Compound; Space group; Theory; Result; measured
HfTaC2; P4/mmm; PET-OMAD-S (machine-learned potential); "shear modulus (Hill average) 168.0 GPa; Young's modulus (Hill average) 416.8 GPa; elastic constant C11 476.6 GPa; elastic constant C12 224.4 GPa; elastic constant C13 95.38 GPa; elastic constant C33 624.6 GPa"; HfTaC2 (alloy, Fm-3m): Young's modulus 523.8 GPa
YPbPS; P4/mmm; PET-OMAD-S (machine-learned potential); "shear modulus (Hill average) 36.52 GPa; Young's modulus (Hill average) 93.92 GPa; elastic constant C11 126.8 GPa; elastic constant C12 76.26 GPa; elastic constant C13 25.20 GPa; elastic constant C33 152.4 GPa"; -
monoclinic AlGaO3; -; PBE; "shear modulus (Hill average) 81.63 GPa; Young's modulus (Hill average) 210.9 GPa; energy of mixing from Ga2O3 and Al2O3 in the C2/m structure 18.74 meV/atom"; -
ordered Hf0.6Zr0.4N; C2/m; PET-MAD-S 1.6 (machine-learned potential); "shear modulus (Hill average) 132.7 GPa; Young's modulus (Hill average) 331.0 GPa; Poisson's ratio (Hill average) 0.248; longitudinal speed of sound in a polycrystal 5.984 km/s; transverse speed of sound in a polycrystal 3.466 km/s; elastic Debye temperature 502.4 K"; -